Q: What does PBE0@PBE give for LaYTa2O8 in C2 (+1.5% biaxial strain parallel to (001))?
A: The calculated smallest direct gap is 6.926 eV.

Task: estimate the r2SCAN+rVV10 result for TaW3Ag in Cm (+1% axial strain in the [001] direction) (remark: doubtful: the average over energy may be far from the value at the Fermi level itself, and can even change the other way).
Answer: density of states within about 0.2 eV of the Fermi level 0.620 states/eV per atom

Task: estimate the DFT-PBEsol result for Ba2ZrSnO6 in P4/mmm (at 4 GPa).
Answer: volume 14 Å³/atom

Q: What does DFT-r2SCAN give for Y2InGaO6 in R3?
A: The lattice constant a is 5.515 Å, the lattice constant c is 14.62 Å, the density is 5.929 g/cm³, the mean distance to the nearest neighbour is 2.080 Å, the shortest distance from O to its first shell of neighbours is 2.005 Å and the longest distance from O to its first shell of neighbours is 2.375 Å.

Task: estimate the SevenNet-l3i5 (machine-learned potential) result for HfVSe4 in Pc (-0.75% biaxial strain parallel to (001)).
Answer: energy relative to the unstrained cell 0.740 meV/atom and mean in-plane stress, positive in tension -0.716 GPa

Q: What does PET-OMAD-S (machine-learned potential) give for sodium oxide in Pn-3m (remark: doubtful: the cell is unstable against strain in DFT)?
A: The bulk modulus is 34 GPa.
As measured, Na2O (Fm-3m) has a bulk modulus of 55.6 GPa (synchrotron powder X-ray diffraction in a diamond anvil cell).

Task: estimate the DFT-PBEsol result for CdZn3Se4 in P-43m.
Answer: bulk modulus 61 GPa

Task: estimate the optB88-vdW result for lanthanum tantalate in I-4m2 (-0.5% axial strain in the [110] direction).
Answer: volume 16 Å³/atom
When unstrained LaTaO4 (Cmc21) is measured, the volume is 13.72 Å³/atom (diffraction).

Q: What does DFT-PBE give for a nanosheet of Ge4NH4Cl (remark: doubtful)?
A: The ionization energy is 4.5 eV.

Q: What does MACE-MPA-0+D3(BJ) (machine-learned potential) give for zinc sulfate in F-43m?
A: The bulk modulus is 67 GPa.

Task: estimate the DFT-PBE result for NbSiC2 in P3m1 (+1.2% biaxial strain parallel to (11-20)).
Answer: density of states within about 0.2 eV of the Fermi level 0.263 states/eV per atom, energy relative to the unstrained cell 4.452 meV/atom and mean in-plane stress, positive in tension 4.770 GPa

Task: estimate the RPBE result for Hf3ZrO8 in P-4m2 (+2.4% biaxial strain in the (001) plane).
Answer: energy relative to the unstrained cell 20.99 meV/atom and mean in-plane stress, positive in tension 11.66 GPa